First-principles data

Task: estimate the r²SCAN result for PbCd2STe2 (Imm2).
Answer: hole eff. mass (directional harmonic avg.) 0.768 m0

Task: estimate the SG4 result for Br2 I2 Li2 Zn1 (P1) (+1% uniaxial strain along [010]).
Answer: hole eff. mass (directional harmonic avg.) 1.081 m0, E(ε) − E(0) 0.075 meV atom⁻¹ and stress along the uniaxial loading direction (positive for tension) 0.092 GPa

Task: estimate the AK13 result for RaMnTeO6 (P312) (at 2 GPa).
Answer: hole eff. mass (directional harmonic avg.) 2.880 m0 and maximum atom-resolved spin moment 2.927 μB

Task: estimate the r²SCAN result for Hg2 Mg1 Se4 Zn1 (R3m).
Answer: hole eff. mass (directional harmonic avg.) 0.141 m0

Q: What does LDA give for Au1 K1 S2 (Cmcm)?
A: The hole eff. mass (directional harmonic avg.) is 1.200 m0.

Q: What does PBEsol give for Ca1 O3 Pt1 (Cmcm) (remark: doubtful)?
A: The hole eff. mass (directional harmonic avg.) is 1.986 m0.

Task: estimate the PBEsol+D3(BJ) result for C3H6N10O3 (P1) (at 4 GPa).
Answer: hole eff. mass (directional harmonic avg.) 1.736 m0

Task: estimate the rVV10 result for CO2 (carbon dioxide) (P4_2/mnm) (remark: doubtful).
Answer: hole eff. mass (directional harmonic avg.) 3.192 m0

Task: estimate the r²SCAN result for Ba1 O6 Sr1 Ti1 Zr1 (F-43m) (+3% uniaxial strain along [001]) (remark: doubtful).
Answer: hole eff. mass (directional harmonic avg.) 1.279 m0

Q: What does SCAN give for Cd1 O6 Pb2 Se1 (Fm-3m) (remark: doubtful)?
A: The hole eff. mass (directional harmonic avg.) is 1.721 m0.

Q: What does SCAN+rVV10 give for BiInS3 (R3m) (on the lattice of BiInSe3) (remark: doubtful)?
A: The hole eff. mass (directional harmonic avg.) is 1.060 m0.

Task: estimate the rVV10 result for C6H12Te2 (P-1) (on the lattice of C6H12Se2) (remark: doubtful).
Answer: hole eff. mass (directional harmonic avg.) 3.379 m0

Task: estimate the mBJ result for Ni2SiO4 (Fd-3m) (-0.5% uniaxial strain along [111]).
Answer: hole eff. mass (directional harmonic avg.) 1.608 m0 and maximum atom-resolved spin moment 1.781 μB
Experiment gives unstrained Ni2SiO4 (Pnma) an ordered moment of 2.08 μB (for Ni, 2 K, neutron powder diffraction).

Q: What does r2SCAN+rVV10 give for Pb4GeSe2Te3 (I4mm)?
A: The hole eff. mass (directional harmonic avg.) is 0.162 m0.

Task: estimate the PBEsol+D3(BJ)-ATM result for Na2SnS2Te (Imm2) (remark: doubtful).
Answer: hole eff. mass (directional harmonic avg.) 0.736 m0

Q: What does r²SCAN give for In6 O1 S2 Se6 (Imm2) (remark: doubtful)?
A: The hole eff. mass (directional harmonic avg.) is 0.719 m0.

Task: estimate the PBEsol result for Cd2 Pb1 S1 Se2 (Imm2) (remark: doubtful).
Answer: hole eff. mass (directional harmonic avg.) 0.919 m0

Task: estimate the rVV10 result for C6H14N2 (P2_1/c).
Answer: hole eff. mass (directional harmonic avg.) 2.246 m0

Q: What does r²SCAN give for Na2GeMoN4 (I-4)?
A: The hole eff. mass (directional harmonic avg.) is 1.963 m0, the Hill shear modulus is 42.59 GPa, the E_VRH is 108.7 GPa, the elastic stiffness c11 is 147.1 GPa and the elastic stiffness c12 is 37.28 GPa.

Q: What does HSE03 give for zinc-blende CdS (F-43m)?
A: The hole eff. mass (directional harmonic avg.) is 0.361 m0.
As measured, CdS (P63mc) has a hole mass of 0.8 m_e (300 K).

Q: What does r²SCAN give for Pb6S2SeTe3 (Pmmm) (remark: doubtful)?
A: The hole eff. mass (directional harmonic avg.) is 0.104 m0.

Task: estimate the r²SCAN result for C8H8I4 (P21/c) (+3% uniaxial strain along [010], other dimensions held).
Answer: hole eff. mass (directional harmonic avg.) 1.383 m0

Q: What does optB88-vdW+U give for C7H4NiO2S7 (C2/c) (at 4 GPa) (remark: doubtful: the gap is so narrow that the bands may be inverted)?
A: The hole eff. mass (directional harmonic avg.) is 3.085 m0.

Task: estimate the PBEsol+D4 result for Be2Zn5S7 (R3m) (+3% biaxial strain in the (0001) plane).
Answer: hole eff. mass (directional harmonic avg.) 0.517 m0, E(ε) − E(0) 15.85 meV atom⁻¹ and avg. in-plane stress (+ = tension) 4.657 GPa

Q: What does SCAN+rVV10 give for C2H6Mg (P2_1/c)?
A: The hole eff. mass (directional harmonic avg.) is 2.655 m0.

Task: estimate the vdW-DF result for O8 Si1 Sn3 (I-42m) (on the lattice of Zr3SiO8) (remark: doubtful).
Answer: hole eff. mass (directional harmonic avg.) 4.808 m0

Task: estimate the LDA result for Ge2N2O (Cmc21) (+2.25% shear strain between [100] and [010]) (remark: doubtful).
Answer: hole eff. mass (directional harmonic avg.) 1.493 m0

Q: What does AM05 give for Ag1 F3 Li2 (P-3m1) (at 1.5 GPa) (remark: doubtful)?
A: The hole eff. mass (directional harmonic avg.) is 2.843 m0.

Q: What does WC give for In1 O6 Pb1 Sb1 Sr1 (F-43m) (remark: doubtful)?
A: The hole eff. mass (directional harmonic avg.) is 1.195 m0.

Task: estimate the LDA result for Hg1 S2 Se2 Zn3 (Pmm2).
Answer: hole eff. mass (directional harmonic avg.) 0.225 m0

Task: estimate the r²SCAN result for thoreaulite (Ta2SnO6) (at 20 GPa).
Answer: hole eff. mass (directional harmonic avg.) 0.606 m0

Q: What does optPBE-vdW give for CHCl3 (chloroform) (P6_3) (at 3 GPa)?
A: The hole eff. mass (directional harmonic avg.) is 3.054 m0.